Computed values

According to PBEsol, a Zn atom occupying a Si lattice site (14-fold site) in NbSi4Ti [F222] (4.17% Zn doping) has a cell parameter a of 4.802 angstrom, a b lattice parameter of 8.247 angstrom, a c-axis lattice parameter of 8.585 angstrom, a ⟨d⟩ from the doped site to its 14 NNs of 2.825 angstrom and a lattice volume change on a per-atom basis of 0.460 %. According to PBE, a vanadium atom occupying a Re lattice site in ReRuTi2 [Fm-3m] (substitution level 1/8) has a cell parameter a of 6.203 angstrom, a ⟨d⟩ from the doped site to its 8 NNs of 2.720 angstrom and a lattice volume change on a per-atom basis of 0.190 %. According to r2SCAN, AlInN3Sc [P-3m1] has a cell parameter a of 3.125 angstrom and a c-axis lattice parameter of 15.27 angstrom. According to PBEsol, a P atom occupying a Si lattice site (next to 2 Ge and 2 Si) in Ge5Si7 [R3] (7.14% P doping) has a cell parameter a of 6.761 angstrom, a c-axis lattice parameter of 19.17 angstrom, a ⟨d⟩ from the doped site to its 4 NNs of 2.371 angstrom and a lattice volume change on a per-atom basis of -0.314 %. At the PBEsol level, GeNiTi [Pnma] shows a cell parameter a of 6.183 angstrom, a b lattice parameter of 3.705 angstrom, a c-axis lattice parameter of 7.076 angstrom, a crystal density of 7.343 g cm⁻³, an average nearest-neighbor distance ⟨d_NN⟩ of 2.424 angstrom and a shortest interatomic distance d_min of 2.341 angstrom. In the lab, GeNiTi (Pnma) shows a = 6.244, b = 3.747, c = 7.147 Å (powder, experimental cell quoted from ICSD 53862, on the paper's own axes) and a density of 7.11 g/cm³ (NiTiSi type, 293 K, X-ray density, X-ray diffraction). According to r2SCAN, Ge2HfS2Zr [P4mm] has a cell parameter a of 3.623 angstrom and a c-axis lattice parameter of 8.013 angstrom. At the PBE level, Ba substituting for La in LaNbO4 [I41/a] (1 in 4) shows a cell parameter a of 5.504 angstrom, a c-axis lattice parameter of 11.90 angstrom, a ⟨d⟩ from the doped site to its 8 NNs of 2.700 angstrom and a lattice volume change on a per-atom basis of 3.924 %. At the PBEsol level, GeHf2O8Si [I-4] shows a cell parameter a of 4.779 angstrom and a c-axis lattice parameter of 10.40 angstrom.